First-principles data

Calculations on elpasolite Cs2NaYBr6 in Fm-3m with r²SCAN yield a volume of 36 Å³ per atom. Measurements on it find a volume of 36.12 Å³/atom (diffraction). Calculations on Li4Sc5Po6Te4 in P-3m1, trigonal with r2SCAN+rVV10 yield a volume of 28 Å³ per atom. With r²SCAN, we obtain for PrSmThAl4 in Imm2 a volume of 26 Å³ per atom. With r²SCAN, we obtain for ThCr2Si2-type BaRu2As2 (no spin) a volume of 21 Å³ per atom.